HfZrO4 (P4/mmm, No. 123), under an applied pressure of 8 GPa by DFT-PBE → lattice constant a 3.566 Å, lattice constant c 5.044 Å, density 8.640 g/cm³, mean distance to the nearest neighbour 2.180 Å, shortest distance from Zr to its first shell of neighbours 2.190 Å, longest distance from Zr to its first shell of neighbours 2.190 Å
InGaPAs (P3m1, No. 156), under biaxial strain of -2.4% in the (0001) plane by DFT-PBEsol → lattice constant a 3.959 Å, lattice constant c 6.822 Å, density 5.208 g/cm³, mean distance to the nearest neighbour 2.446 Å, shortest distance from As to its first shell of neighbours 2.441 Å, longest distance from As to its first shell of neighbours 2.539 Å
InCrO3 (R3c, No. 161) by DFT-PBE → lattice constant a 5.306 Å, lattice constant c 13.85 Å, density 6.337 g/cm³, mean distance to the nearest neighbour 2.019 Å, shortest distance from O to its first shell of neighbours 1.992 Å, longest distance from O to its first shell of neighbours 2.290 Å
ZrSnSe2Te2, free-standing 2D crystal by DFT-PBEsol → lattice constant a 3.804 Å, lattice constant b 6.951 Å, mean distance to the nearest neighbour 2.773 Å, height between the outermost atoms 3.675 Å, shortest distance from Sn to its first shell of neighbours 2.799 Å, longest distance from Sn to its first shell of neighbours 2.902 Å
Cd2TeSe (P-4m2, No. 115), under biaxial strain of -2.4% in the (110) plane by DFT-r2SCAN → lattice constant a 4.516 Å, lattice constant c 6.173 Å, density 5.700 g/cm³, mean distance to the nearest neighbour 2.704 Å, shortest distance from Se to its first shell of neighbours 2.672 Å, longest distance from Se to its first shell of neighbours 2.672 Å
AlMoC2 (R-3m, No. 166), under an applied pressure of 9 GPa by DFT-PBE → lattice constant a 2.959 Å, lattice constant c 15.27 Å, density 6.323 g/cm³, mean distance to the nearest neighbour 2.120 Å, mean distance from the Al site to its 6 nearest neighbours 2.110 Å
GeS2-II, under biaxial strain of -0.5% in the (110) plane by DFT-PBEsol → lattice constant a 5.570 Å, lattice constant c 8.992 Å, density 3.255 g/cm³, mean distance to the nearest neighbour 2.235 Å, shortest distance from S to its first shell of neighbours 2.235 Å, longest distance from S to its first shell of neighbours 2.236 Å; vs measured: unstrained GeS2 (I-42d): a = 5.48, c = 9.143 Å (diffraction); unstrained GeS2 (phase not stated): density = 3.01 g/cm³
HfWTi2Si4 (Pm, No. 6) by DFT-PBE → lattice constant a 5.032 Å, lattice constant b 3.712 Å, lattice constant c 6.535 Å, density 7.759 g/cm³, mean distance to the nearest neighbour 2.500 Å, β of the conventional cell 90.10 °